Calculated properties

With SevenNet-l3i5 (machine-learned potential), we obtain for lithium niobate-type MgTiO3 a volume per atom of 10.5 A^3/atom. In the lab, MgTiO3 (R-3) shows a volume of 10.25 Å³/atom (diffraction). Calculations on Ag2HgGeS2Te2 in Fmm2, No. 42 with LDA (remark: without LO-TO splitting) yield a maximum zone-center phonon frequency (no LO-TO splitting) of 315 1/cm. Calculations on CuCo5 in P-62m, No. 189 with PBEsol (remark: without LO-TO splitting) yield a maximum zone-center phonon frequency (no LO-TO splitting) of 300 1/cm. With HSEsol, we obtain for Y6MoO12 in R-3, No. 148 a calculated bandgap energy of 3.61 eV. Calculations on CaNiPdSi2 in I-4m2, No. 119 with r2SCAN yield a volume per atom of 16.3 A^3/atom. With PBEsol, we obtain for GaAlP2 in Pmm2, No. 25 an E_form of -0.49 eV atom⁻¹. Calculations on Ag2PtF6 in R-3, No. 148 with PET-MAD-S 1.6 (machine-learned potential) yield an E_form of -1.46 eV atom⁻¹. With PBEsol, we obtain for Ga5N2As3 in Imm2, No. 44 (same cell size and shape as Ga5N2P3) (remark: without LO-TO splitting) a maximum zone-center phonon frequency (no LO-TO splitting) of 589 1/cm.